Calculated properties

crystal	space group	measured	method	result
tetragonal Mn4Fe8CoNi3	I4mm	-	DFT-r2SCAN	crystallographic density D_x 7.785 g/cm3; ⟨d_NN⟩ 2.471 Å; length of lattice vector a 5.698 Å; cell length c 11.85 Å; mean Co–neighbor distance (8 nearest neighbors) 2.478 Å; mean Ni–neighbor distance (8 nearest neighbors) 2.496 Å
In3GaAs4	P3m1	-	DFT-PBEsol	crystallographic density D_x 5.513 g/cm3; ⟨d_NN⟩ 2.567 Å; length of lattice vector a 4.224 Å; cell length c 13.92 Å; mean In–neighbor distance (4 nearest neighbors) 2.618 Å; mean Ga–neighbor distance (4 nearest neighbors) 2.527 Å
trigonal ordered In0.5Al0.125Ga0.375P	P3m1	-	DFT-PBEsol	crystallographic density D_x 4.319 g/cm3; ⟨d_NN⟩ 2.412 Å; length of lattice vector a 7.988 Å; cell length c 6.564 Å; mean Ga–neighbor distance (4 nearest neighbors) 2.394 Å; mean Al–neighbor distance (4 nearest neighbors) 2.378 Å
HfTiZr2Nb2N6	Amm2	-	DFT-PBEsol	crystallographic density D_x 8.612 g/cm3; ⟨d_NN⟩ 2.179 Å; length of lattice vector a 4.435 Å; lattice constant b 4.434 Å; cell length c 13.31 Å; mean Hf–neighbor distance (6 nearest neighbors) 2.209 Å
rhombohedral Sc2YInO6	R3	-	DFT-PBEsol	crystallographic density D_x 5.186 g/cm3; ⟨d_NN⟩ 2.104 Å; length of lattice vector a 5.482 Å; cell length c 14.38 Å; mean In–neighbor distance (6 nearest neighbors) 2.193 Å; mean Y–neighbor distance (6 nearest neighbors) 2.269 Å
Mg3CdZn4O8	R-3m	-	DFT-PBEsol	crystallographic density D_x 5.917 g/cm3; ⟨d_NN⟩ 2.128 Å; length of lattice vector a 6.128 Å; cell length c 14.88 Å; mean Mg–neighbor distance (6 nearest neighbors) 2.143 Å; mean Cd–neighbor distance (6 nearest neighbors) 2.241 Å
DyNbO4	P2/c	-	DFT-PBEsol	crystallographic density D_x 7.316 g/cm3; ⟨d_NN⟩ 1.969 Å; length of lattice vector a 5.100 Å; lattice constant b 5.404 Å; cell length c 5.293 Å; conventional unit-cell parameter β 96.30 degrees
tetragonal ordered Mo0.5W0.5FeGa2Ge2	I-42m	-	DFT (LDA)	crystallographic density D_x 8.737 g/cm3; ⟨d_NN⟩ 2.496 Å; length of lattice vector a 5.617 Å; cell length c 11.58 Å; mean Mo–neighbor distance (12 nearest neighbors) 2.659 Å; mean W–neighbor distance (12 nearest neighbors) 2.665 Å
triclinic PtAu3Ag	P1	-	DFT-PBEsol	crystallographic density D_x 18.05 g/cm3; ⟨d_NN⟩ 2.818 Å; length of lattice vector a 4.947 Å; lattice constant b 5.697 Å; cell length c 6.391 Å; mean Au–neighbor distance (12 nearest neighbors) 2.855 Å
monoclinic ordered InAs0.75P0.25	Cm	-	DFT-PBE	crystallographic density D_x 5.191 g/cm3; ⟨d_NN⟩ 2.628 Å; length of lattice vector a 16.03 Å; lattice constant b 4.317 Å; cell length c 7.473 Å; conventional unit-cell parameter β 117.8 degrees
monoclinic ordered Sn0.25Ge0.75Te0.125S0.125Se0.75	Cm	-	rVV10	crystallographic density D_x 5.139 g/cm3; ⟨d_NN⟩ 2.628 Å; length of lattice vector a 9.330 Å; lattice constant b 8.014 Å; cell length c 12.21 Å; conventional unit-cell parameter β 112.3 degrees
tetragonal CoRu	P4/mmm	-	DFT-PBE	crystallographic density D_x 10.89 g/cm3; ⟨d_NN⟩ 2.577 Å; mean Co–neighbor distance (12 nearest neighbors) 2.584 Å; mean Ru–neighbor distance (12 nearest neighbors) 2.584 Å
trigonal ordered In0.5Al0.125Ga0.375S0.25Se0.75	P3m1	-	PBE+D3(BJ)	crystallographic density D_x 4.921 g/cm3; ⟨d_NN⟩ 2.536 Å; length of lattice vector a 3.839 Å; cell length c 32.60 Å; mean Ga–neighbor distance (4 nearest neighbors) 2.509 Å; mean Al–neighbor distance (4 nearest neighbors) 2.462 Å
orthorhombic Ti3GeO8	Imm2	-	DFT (LDA)	crystallographic density D_x 4.224 g/cm3; ⟨d_NN⟩ 1.816 Å; length of lattice vector a 3.738 Å; lattice constant b 8.543 Å; cell length c 8.477 Å; mean Ti–neighbor distance (4 nearest neighbors) 1.856 Å
cubic ordered GaAs0.25P0.75	P-43m	-	DFT-PBEsol	crystallographic density D_x 4.481 g/cm3; ⟨d_NN⟩ 2.371 Å; length of lattice vector a 5.491 Å; mean P–neighbor distance (4 nearest neighbors) 2.364 Å; mean As–neighbor distance (4 nearest neighbors) 2.420 Å
rhombohedral CuInGe2O6	R3	-	DFT-r2SCAN	crystallographic density D_x 6.466 g/cm3; ⟨d_NN⟩ 1.919 Å; length of lattice vector a 5.046 Å; cell length c 14.66 Å; mean Ge–neighbor distance (6 nearest neighbors) 1.912 Å
AlGaV2Se8	C2	-	DFT-PBEsol	crystallographic density D_x 4.568 g/cm3; ⟨d_NN⟩ 2.300 Å; length of lattice vector a 7.709 Å; lattice constant b 10.15 Å; cell length c 7.711 Å; conventional unit-cell parameter β 90.02 degrees
monoclinic ordered HgAl0.5In1.5Se4	C2	-	DFT-PBEsol	crystallographic density D_x 6.013 g/cm3; ⟨d_NN⟩ 2.543 Å; length of lattice vector a 8.319 Å; lattice constant b 11.21 Å; cell length c 8.320 Å; conventional unit-cell parameter β 90.00 degrees
spinel Co2CuS4	-	density = 4.85 g/cm³ (carrollite, mineral, specific gravity), a = 9.464 Å (diffraction)	DFT-r2SCAN	crystallographic density D_x 4.913 g/cm3; ⟨d_NN⟩ 2.242 Å; length of lattice vector a 9.425 Å; mean Co–neighbor distance (4 nearest neighbors) 2.248 Å; mean Cu–neighbor distance (4 nearest neighbors) 2.239 Å